r2SCAN meta-GGA gives Li2BeH4 (Pna21) (no spin) a volume of 9.1 Å³ per atom. Experimentally, Li2BeH4 (P21/c) has a volume of 8.76 Å³/atom (293 K, diffraction).
HSE06+D3 predicts that Cs6OSe2 (P-3m1) has a volume of 35.8 Å³ per atom.
r2SCAN meta-GGA predicts that orthorhombic potassium iodate (Pna21, No. 33) has a volume of 17.8 Å³ per atom. Measurements on KIO3 (P1) find a volume of 17.76 Å³/atom (diffraction).
r2SCAN+rVV10 gives tetragonal TiNiCu (I4mm, No. 107) a volume of 12.5 Å³ per atom.
r2SCAN+rVV10 gives Be2ZrN2 (P63/mmc) a volume of 8.6 Å³ per atom.
r2SCAN+rVV10 gives cubic Cs2AgAlI6 (Fm-3m, No. 225) a volume of 38.4 Å³ per atom.
r2SCAN meta-GGA predicts that orthorhombic Zr2CuSi4 (Cmcm, No. 63) has a volume of 16.0 Å³ per atom.
r2SCAN+rVV10 predicts that orthorhombic Cs3PO2S2 (Pnma, No. 62) has a volume of 27.9 Å³ per atom.
r2SCAN meta-GGA gives hexagonal WBeB (P-6m2, No. 187) a volume of 9.2 Å³ per atom.
r2SCAN meta-GGA gives rhombohedral Rb3OCl (R-3c, No. 167) a volume of 31.4 Å³ per atom.
r2SCAN meta-GGA gives YbPd3S4 (Pm-3n) a volume of 18.4 Å³ per atom.
r2SCAN meta-GGA predicts that FeAsTe (P21/c) has a volume of 18.0 Å³ per atom.
r2SCAN meta-GGA predicts that Cr2B3 (Cmcm) (no spin) has a volume of 7.7 Å³ per atom. In the lab, Cr2B3 (Cmcm) shows a volume of 8.10 Å³/atom (diffraction).
GGA-PBE predicts that Ti3W2NiSi3 (Amm2) has a volume of 14.6 Å³ per atom.
GGA-PBE gives tetragonal sodium bismuth tetrafluoride (P4/mmm, No. 123) a volume of 14.9 Å³ per atom.
r2SCAN+rVV10 gives tetragonal CsCdP (P4/nmm, No. 129) a volume of 29.1 Å³ per atom.